First-principles data

Calculations on Sn5S7 (P-3m1) with rev-vdW-DF2 yield an enthalpy of formation of -0.50 eV per atom.
Calculations on monoclinic Mg1 Pb2 Sn1 Te4 (C2/m, no. 12) with GGA-PBEsol yield an enthalpy of formation of -0.46 eV per atom.
Calculations on rhombohedral Ir3 Pb4 (R-3m, no. 166) with GGA-PBEsol yield an enthalpy of formation of 0.26 eV per atom.
With MS0, we obtain for trigonal Se2 Te4 V3 (P3m1, no. 156) (remark: doubtful: it includes the strain energy of another functional's geometry) an enthalpy of formation of -0.47 eV per atom.
With r²SCAN, we obtain for K4Ge4As2SbP (Cm) an enthalpy of formation of -0.36 eV per atom.
Calculations on tetragonal N2 V2 W1 Zr1 (I-4m2, no. 119) with HSE (remark: doubtful: it includes the strain energy of another functional's geometry) yield an enthalpy of formation of -0.86 eV per atom.
Calculations on FeMoB2 (Amm2) with r²SCAN yield an enthalpy of formation of -0.34 eV per atom.
Calculations on trigonal In3 N1 P2 (P3m1, no. 156) with GGA-PBEsol yield an enthalpy of formation of 0.01 eV per atom.
With PET-OMat-S (machine-learned potential), we obtain for trigonal Ni1 Rh2 (P-3m1, no. 164) an enthalpy of formation of 0.05 eV per atom.
Calculations on tetragonal Co1 Ir1 Pb2 (P4/mmm, no. 123) with MACE-MPA-0 (machine-learned potential) yield an enthalpy of formation of 0.57 eV per atom.
With r2SCAN+rVV10, we obtain for WTiMo2Se8 (Imm2) an enthalpy of formation of -0.78 eV per atom.
Calculations on Mn2IrO4 (Imma) (Imma order with 62% unlike pairs) with GGA-PBEsol (remark: not the ground state) yield an enthalpy of formation of -0.95 eV per atom.
With PBEsol+D3, we obtain for orthorhombic Cd1 K1 Sn1 Te4 Tl1 (I222, no. 23) an enthalpy of formation of -0.50 eV per atom.
Calculations on rhombohedral Co1 Ge1 Pd1 Si3 (R3m, no. 160) with GGA-PBEsol yield an enthalpy of formation of -0.39 eV per atom.
Measurements on Sn3 Y5 (P63/mcm) find a formation enthalpy of -582.4 kJ/mol, or -0.7545 eV/atom (calorimetry). With r²SCAN, we obtain for hexagonal Sn3 Y5 (P6_3/mcm, no. 193) an enthalpy of formation of -0.89 eV per atom.
With r²SCAN, we obtain for Sc3NiGa2Al3 (P-62m) an enthalpy of formation of -0.75 eV per atom.